Calculated properties

[HSE06] monoclinic PbSn5Te6 (space group C2/m): calculated band gap = 0.4 eV
[HSE06] B19 WIr, under biaxial strain of +0.75% in the (100) plane: average volume per atom = 15 Å^3/atom [observed: unstrained WIr (Pmma): volume = 14.78 Å³/atom (diffraction)]